First-principles data

HfZrCN (P3m1) was studied in DFT-r2SCAN, where its lattice constant a equals 3.205 Å, its lattice constant c equals 5.531 Å, its density equals 9.981 g/cm³, its mean distance to the nearest neighbour equals 2.296 Å and its mean distance from Zr to its 6 nearest neighbours equals 2.323 Å.
Measurements on Pt (Fm-3m) find a = 3.923 Å (fcc, powder X-ray diffraction) and a density of 21.45 g/cm³ (pure). Within DFT-PBEsol, fcc Pt is found to have a lattice constant a of 3.917 Å, a density of 21.56 g/cm³, a mean distance to the nearest neighbour of 2.770 Å and a mean distance from Pt to its 12 nearest neighbours of 2.770 Å.
When BaCd2As2 (P-3m1) is measured, a = 4.513, c = 7.674 Å. CaAl2Si2-type BaCd2As2 (P-3m1) was studied in DFT-r2SCAN, where its lattice constant a equals 4.551 Å, its lattice constant c equals 7.736 Å, its density equals 6.127 g/cm³, its mean distance to the nearest neighbour equals 2.869 Å and its mean distance from Ba to its 6 nearest neighbours equals 3.327 Å.
Within PBE+D3(BJ), ordered WS0.5Se1.5 (P3m1, no. 156) is found to have a lattice constant a of 3.245 Å, a lattice constant c of 12.61 Å, a density of 9.196 g/cm³, a mean distance to the nearest neighbour of 2.493 Å and a mean distance from W to its 6 nearest neighbours of 2.503 Å.
A sheet of BiSbSnTe4 (two layers, turned 180°, Te over a deeper Te) was studied in rev-vdW-DF2, where its lattice constant a equals 4.378 Å, its mean distance to the nearest neighbour equals 3.094 Å, its height between the outermost atoms equals 25.40 Å and its spacing of the two layers' centres equals 14.17 Å.
As measured, Sn (white tin, I41/amd) has a density of 7.3 g/cm³ (293 K). Within DFT-r2SCAN, simple hexagonal Sn is found to have a lattice constant a of 3.246 Å, a lattice constant c of 3.021 Å, a density of 7.152 g/cm³, a mean distance to the nearest neighbour of 3.021 Å and a mean distance from Sn to its 8 nearest neighbours of 3.189 Å.
Within DFT-PBEsol, TaW2 (Fmmm, no. 69) is found to have a lattice constant a of 3.181 Å, a lattice constant b of 4.540 Å, a lattice constant c of 13.50 Å, a density of 18.70 g/cm³, a mean distance to the nearest neighbour of 2.727 Å and a mean distance from Ta to its 8 nearest neighbours of 2.776 Å.
A sheet of GaSb (two layers, turned 180°, Sb over Ga) was studied in r2SCAN+D3(BJ), where its lattice constant a equals 3.482 Å, its mean distance to the nearest neighbour equals 2.752 Å, its height between the outermost atoms equals 15.03 Å and its spacing of the two layers' centres equals 9.300 Å.
Within DFT-PBE, PtNiGe2 (Pmn21) is found to have a lattice constant a of 3.640 Å, a lattice constant b of 5.588 Å, a lattice constant c of 6.056 Å, a density of 10.76 g/cm³, a mean distance to the nearest neighbour of 2.448 Å and a mean distance from Ni to its 10 nearest neighbours of 2.684 Å.
Within rVV10, a sheet of SeTeW (two layers, parallel, Se over a hollow) is found to have a lattice constant a of 3.472 Å, a mean distance to the nearest neighbour of 2.646 Å, a height between the outermost atoms of 10.43 Å and a spacing of the two layers' centres of 6.902 Å.
A sheet of GaS (two layers, parallel, S over Ga) was studied in PBE+D3(BJ), where its lattice constant a equals 3.606 Å, its mean distance to the nearest neighbour equals 2.356 Å, its height between the outermost atoms equals 12.39 Å and its spacing of the two layers' centres equals 7.726 Å.
Measurements on Li (Fm-3m) find a = 4.4 Å (fcc A1, cold-worked at 78 K) and a density of 0.5445 g/cm³ (ccp, 78 K). face-centered cubic Li was studied in DFT-PBEsol, where its lattice constant a equals 4.311 Å, its density equals 0.575 g/cm³, its mean distance to the nearest neighbour equals 3.049 Å and its mean distance from Li to its 12 nearest neighbours equals 3.049 Å.
Within PBE+D3(BJ), a sheet of AsBrV (two layers, parallel, As over Br) is found to have a lattice constant a of 3.313 Å, a mean distance to the nearest neighbour of 2.509 Å, a height between the outermost atoms of 10.03 Å and a spacing of the two layers' centres of 6.727 Å.
Within PBE+D3(BJ), a sheet of BiSbTe3 is found to have a lattice constant a of 4.284 Å, a mean distance to the nearest neighbour of 3.046 Å and a height between the outermost atoms of 7.490 Å.
A sheet of WO2 (two layers, turned 180°, O over O) was studied in rev-vdW-DF2, where its lattice constant a equals 2.830 Å, its mean distance to the nearest neighbour equals 2.051 Å, its height between the outermost atoms equals 7.919 Å and its spacing of the two layers' centres equals 5.440 Å.
When MnP (Pnma) is measured, a = 5.251, b = 3.167, c = 5.91 Å (single crystal, 298 K, single-crystal X-ray diffraction, on the paper's own axes) and the density is 5.776 g/cm³ (X-ray). Within DFT-PBEsol, MnP (Pnma, no. 62) is found to have a lattice constant a of 5.141 Å, a lattice constant b of 3.079 Å, a lattice constant c of 5.794 Å, a density of 6.221 g/cm³, a mean distance to the nearest neighbour of 2.242 Å and a mean distance from P to its 8 nearest neighbours of 2.372 Å.
As measured, CoMnSi (P63/mmc) has a = 4.03, c = 5.29 Å (hexagonal Ni2In type, 1273 K). CoMnSi (P63/mmc, no. 194) was studied in DFT-PBEsol, where its lattice constant a equals 3.919 Å, its lattice constant c equals 4.910 Å, its density equals 7.219 g/cm³, its mean distance to the nearest neighbour equals 2.327 Å and its mean distance from Co to its 11 nearest neighbours equals 2.468 Å.
PtRuNi2Si4 (Pm) was studied in DFT-PBE, where its lattice constant a equals 5.453 Å, its lattice constant b equals 3.190 Å, its lattice constant c equals 6.179 Å, its density equals 8.124 g/cm³, its mean distance to the nearest neighbour equals 2.361 Å and its β of the conventional cell equals 90.45 °.
MoSSe (P-6m2, no. 187) was studied in PBE+D3(BJ), where its lattice constant a equals 3.210 Å, its lattice constant c equals 12.40 Å, its density equals 6.211 g/cm³, its mean distance to the nearest neighbour equals 2.464 Å and its mean distance from Mo to its 6 nearest neighbours equals 2.464 Å.
A sheet of Cl2Pb (two layers, parallel, Cl over a deeper Cl) was studied in rev-vdW-DF2, where its lattice constant a equals 4.315 Å, its mean distance to the nearest neighbour equals 2.920 Å, its height between the outermost atoms equals 8.815 Å and its spacing of the two layers' centres equals 5.766 Å.
Within PBE+D3(BJ), a sheet of BiSbSeTe2 (two layers, parallel, Te over Se) is found to have a lattice constant a of 4.220 Å, a mean distance to the nearest neighbour of 3.008 Å, a height between the outermost atoms of 17.05 Å and a spacing of the two layers' centres of 9.895 Å.
A sheet of S2Ta was studied in r2SCAN+D3(BJ), where its lattice constant a equals 3.372 Å, its mean distance to the nearest neighbour equals 2.468 Å and its height between the outermost atoms equals 3.034 Å.
As measured, Br3CsSn (Pm-3m) has a = 5.803 Å (cubic perovskite, 300 K, powder XRD). cubic Br3CsSn (Pm-3m, no. 221) was studied in DFT-PBE, where its lattice constant a equals 5.882 Å, its density equals 4.009 g/cm³, its mean distance to the nearest neighbour equals 3.185 Å and its mean distance from Cs to its 12 nearest neighbours equals 4.159 Å.
Within DFT-PBEsol, ZrTi2VSi4 (Pmmm) is found to have a lattice constant a of 3.582 Å, a lattice constant b of 4.299 Å, a lattice constant c of 7.577 Å, a density of 4.985 g/cm³, a mean distance to the nearest neighbour of 2.570 Å and a mean distance from Si to its 12 nearest neighbours of 2.757 Å.